{"formula": "BN", "sg": "F-43m, cubic", "experiment": "a = 3.616 Å (zincblende, X-ray powder diffraction), density = 3.45 g/cm³ (zincblende, 298 K)", "xc": "r²SCAN", "a-axis lattice constant [Å]": 3.608, "density ρ [g/cm3]": 3.510, "avg. NN distance r_NN [Å]": 1.562}